We ran PBE on the Hf-V compound Hf2V (P-3m1, No. 164) (at p = 1 GPa) and found that its density of states within about 0.2 eV of the Fermi level is 1.032 states/eV per atom.

When ordered W0.5Mo0.5 (R-3m, No. 166) is calculated with SCAN, the density of states within about 0.2 eV of the Fermi level is 0.677 states/eV per atom, the mean Fermi velocity is 7.513 10⁵ m/s and the energy relative to the Cmmm structure is 384.4 meV/atom.

We ran PBE on indium aluminum telluride (InAlTe3) (P6_3/mmc, No. 194) (remark: doubtful) and found that its density of states within about 0.2 eV of the Fermi level is 0.134 states/eV per atom.

When TiTaSi (Ima2) is calculated with PBEsol, the density of states within about 0.2 eV of the Fermi level is 0.599 states/eV per atom.

We ran r²SCAN+rVV10 on PbV2SnO6 (Fm-3m) and found that its density of states within about 0.2 eV of the Fermi level is 0.309 states/eV per atom, its spin polarisation near the Fermi level is 99.62 % and its largest spin moment on one atom is 1.063 μB.

When bct elemental tin (I4/mmm, No. 139) is calculated with PBE+D3, the density of states within about 0.2 eV of the Fermi level is 0.523 states/eV per atom, the mean Fermi velocity is 15.31 10⁵ m/s, the shear modulus (Hill average) is 7.00 GPa, the Young's modulus (Hill average) is 20.00 GPa, the elastic constant C11 is 59.44 GPa and the elastic constant C12 is 41.83 GPa. Experiment gives Sn (tetragonal, I41/amd) a Young's modulus of 49.9 GPa. Experiment gives Sn (β (tetragonal), I41/amd) a shear modulus of 20.6 GPa.

When NiC3P4 (I-42m) (at 4 GPa) is calculated with PBEsol (remark: doubtful), the density of states within about 0.2 eV of the Fermi level is 0.047 states/eV per atom.

We ran PBEsol on Os (P63/mmc) and found that its density of states within about 0.2 eV of the Fermi level is 0.591 states/eV per atom, its mean Fermi velocity is 7.977 10⁵ m/s and its melting point is 3333 K. Experiment gives it a melting point of 3306 K (CRC Handbook value).

We ran PBEsol on potassium zinc mercury bromide (K2ZnHgBr6) (P4/mmm, No. 123) (at p = 4.5 GPa) and found that its density of states within about 0.2 eV of the Fermi level is 0.056 states/eV per atom.

When HfZr2N3 (I4/mmm) is calculated with optB86b-vdW, the density of states within about 0.2 eV of the Fermi level is 0.312 states/eV per atom.

When the Al-Pt compound AlPt3 (Pm-3m, No. 221) (in the FePt3 lattice) is calculated with r2SCAN, the density of states within about 0.2 eV of the Fermi level is 0.652 states/eV per atom and the mean Fermi velocity is 4.014 10⁵ m/s.

We ran LDA on ReSSe (P-3m1, No. 164) (in the WSSe lattice) and found that its density of states within about 0.2 eV of the Fermi level is 0.671 states/eV per atom.

We ran PBEsol on carborundum (Imm2, No. 44) and found that its density of states within about 0.2 eV of the Fermi level is 0.129 states/eV per atom.

When strontium ruthenium tantalum oxide (Sr2RuTaO6) (P4/mmm, No. 123) (biaxial ε_∥ = +1.6%, (001) plane) is calculated with WC, the density of states within about 0.2 eV of the Fermi level is 0.294 states/eV per atom, the spin polarisation near the Fermi level is -32.66 % and the largest spin moment on one atom is 0.766 μB.

We ran r2SCAN on Nb2CN (P4/mmm, No. 123) ([100] axis strained uniaxially by +4.5%) and found that its density of states within about 0.2 eV of the Fermi level is 0.445 states/eV per atom, its mean Fermi velocity is 7.889 10⁵ m/s, its energy relative to the unstrained cell is 27.00 meV/atom and its uniaxial stress, positive in tension is 16.12 GPa.

We ran WC on beta1-SiNi3 (remark: doubtful) and found that its density of states within about 0.2 eV of the Fermi level is 0.453 states/eV per atom.